## L21 InAu₂Er(110), 4.9 Å thin film
GGA-PBEsol results
computed energy band gap: 0.00 eV

## Pd3NiZn2 (Cmmm), (010) surface, 12.7 Å film
HISS results
computed energy band gap: 0.00 eV

## Co3Zn (R-3m), (11-20) surface, 7.5 Å film
HSE results
computed energy band gap: 0.00 eV

## AuCuCs₂I₆(100) (I4/mmm), 12.1 Å thin film
r²SCAN results
computed energy band gap: 0.59 eV

## CuAl2-type iron digermanide(100), 11.6 Å thin film
r²SCAN results
computed energy band gap: 0.00 eV
experiment: bulk FeGe2 (I4/mcm): band gap 0 eV (metallic, no gap)

## Sn₆Ru₄Sc (I4̄2m)
TM results
computed energy band gap: 0.00 eV

## HfTeH₂(112̄0) (R3m), 8.9 Å thin film
HSE results
computed energy band gap: 1.52 eV

## Sn₃Si₆C (Imm2)
HSE results
computed energy band gap: 0.00 eV